We ran r2SCAN on Os2Ir3Be4 [I4/mmm] and found that its V/N is 11.2 A^3/atom. When Li2CoVO4 [Pc] is calculated with r2SCAN+rVV10, the V/N is 10.7 A^3/atom. We ran r2SCAN on MnGaAl [I4/mmm] and found that its V/N is 15.0 A^3/atom. We ran r2SCAN on K4Mn5Fe3As8 [C222] and found that its V/N is 22.9 A^3/atom. We ran PBE on UCuP2 [I4/mmm] and found that its V/N is 16.5 A^3/atom. We ran r2SCANh on CrAs2O7 [P1] and found that its V/N is 11.8 A^3/atom. When BaPtSi3 [I4mm] is calculated with r2SCAN+rVV10, the V/N is 19.5 A^3/atom. We ran r2SCAN+rVV10 on Tl2GeS3 [P-1] and found that its V/N is 26.4 A^3/atom. We ran r2SCAN+rVV10 on CsLiSnAs2 [I-4m2] and found that its V/N is 27.7 A^3/atom. When Na2Zn2Ti2O7 [P1] is calculated with r2SCAN+U, the V/N is 12.4 A^3/atom. We ran r2SCAN+rVV10 on K2OsO2(OH)4 [I4/m] and found that its V/N is 10.9 A^3/atom. In the lab, K2OsO2(OH)4 (I4/mmm) shows a volume of 11.30 Å³/atom (173 K, diffraction). When Ti4Ni3 [P6/mmm] is calculated with r2SCAN, the V/N is 13.6 A^3/atom.